HSE06 hybrid DFT run on Y2MnZrS6 (R3), +1.6% biaxial strain in the (10-10) plane, other dimensions held finished: average nearest-neighbor distance = 2.589 Å, smallest first-neighbour distance of zirconium = 2.532 Å, distance from zirconium to the furthest atom in its first coordination sphere = 2.640 Å
r2SCAN meta-GGA run on Sr2CdH6 (No. 164), in the unit cell of Sr2MgH6 finished: incompressibility = 58 GPa
mBEEF run on LaYIn2O6 (No. 123) (remark: doubtful) finished: direction-averaged hole mass m_h (harmonic mean) = 0.659 m_0
rSCAN run on HfTiSi2O8 (No. 143), in the unit cell of HfGeSi2O8 finished: computed E_g^dir = 4.979 eV
TM run on A-type yttrium sesquioxide, ε_[1-100] = -3.6%, uniaxial finished: direction-averaged hole mass m_h (harmonic mean) = 0.908 m_0
r2SCAN+rVV10 run on FeCoPCl (No. 25) finished: ρ = 4.702 g cm⁻³, average nearest-neighbor distance = 2.159 Å, unit-cell parameter a = 3.542 Å, b-axis length = 3.598 Å, c-axis length = 5.020 Å, average of the 4 shortest interatomic distances from the Cl site = 2.205 Å
HSE06 hybrid DFT run on CrMoP2 (No. 187), P-6m2 ordering, 12% unlike pairs finished: computed bandgap energy = 0.00 eV
DFT (PBEsol) run on BaSbAs (No. 11) finished: E_f = -0.79 eV/atom
HSE06+D3(BJ) run on VNbO5 (P4/nmm), +1.5% uniaxial strain along [100], other dimensions held finished: computed bandgap energy = 2.75 eV
vdW-DF-cx run on LuPt5 (No. 191) finished: near-Fermi-level density of states (DOS, window half-width ≈ 0.2 eV) = 0.745 states/eV per atom
DFT (PBEsol) run on Rb2CsNbO4 (Aem2) finished: ΔE vs. I-42m order = 13.10 meV/atom
GW (G0W0 from HSE06) run on Li8ZrSnO8 (No. 38) finished: computed E_g^dir = 6.341 eV
vdW-DF3-opt1 run on CaZn2O3 (No. 59) finished: CBM effective mass = 0.29 m_0
MGGAC run on KNaThCl6 (Cm) finished: direction-averaged hole mass m_h (harmonic mean) = 4.180 m_0
r2SCAN meta-GGA run on Pt5Ge (No. 12) finished: ρ = 18.89 g cm⁻³, average nearest-neighbor distance = 2.538 Å, unit-cell parameter a = 5.585 Å, b-axis length = 7.637 Å, c-axis length = 8.693 Å, angle β between the conventional lattice vectors a and c = 96.32 °
DFT (PBEsol) run on WReSeS3, sheet finished: near-Fermi-level density of states (DOS, window half-width ≈ 0.2 eV) = 0.443 states/eV per atom
SevenNet-l3i5 (machine-learned potential) run on SrCu2SbF8 (No. 2) finished: G_H = 19.47 GPa, E_Hill = 51.21 GPa, Poisson's ratio from the Hill-averaged bulk and shear moduli = 0.315, speed of sound (longitudinal, polycrystalline) = 3.951 km/s, transverse acoustic velocity v_T in polycrystalline form = 2.054 km/s, Debye characteristic temperature from elastic data = 279.7 K
r2SCAN meta-GGA run on CsPbI3 (Cmcm) finished: computed bandgap energy = 2.77 eV
MACE-MPA-0 (machine-learned potential) run on CrRh (No. 166) (remark: not the ground state) finished: incompressibility = 180 GPa
DFT-LDA run on VCuTe2 (No. 11), 90° spin spiral finished: net magnetic moment μ = 0.00 Bohr magnetons per atom
r2SCAN+rVV10 run on Cd3HgS2Se2 (No. 160) finished: computed bandgap energy = 0.55 eV
DFT (PBEsol) run on Pd2AuTe6 (P-31m), +2.4% biaxial strain in the (0001) plane finished: near-Fermi-level density of states (DOS, window half-width ≈ 0.2 eV) = 0.522 states/eV per atom, strain-induced change in total energy = 9.631 meV/atom, average in-plane stress (tensile positive) = 2.660 GPa
DFT (PBEsol) run on Nb4Ag3 (No. 191), in the unit cell of Nb4Cu3 finished: stiffness matrix element C33 = 521.7 GPa, stiffness matrix element C44 = 75.50 GPa, Poisson's ratio from the Hill-averaged bulk and shear moduli = 0.363, speed of sound (longitudinal, polycrystalline) = 6.436 km/s, transverse acoustic velocity v_T in polycrystalline form = 2.982 km/s, Debye characteristic temperature from elastic data = 406.6 K
DFT (PBEsol) run on rock salt zirconium(III) nitride (No. 225) finished: near-Fermi-level density of states (DOS, window half-width ≈ 0.2 eV) = 0.327 states/eV per atom, ⟨v_F⟩ = 10.31 10⁵ m/s, G_H = 159.6 GPa, E_Hill = 400.0 GPa, stiffness matrix element C11 = 589.2 GPa, stiffness matrix element C12 = 110.4 GPa; vs measured: shear modulus = 160 GPa, Young's modulus = 392 GPa (polycrystal, sound velocity), C11 = 471 GPa (rock salt), C12 = 88 GPa (295 K, neutron scattering)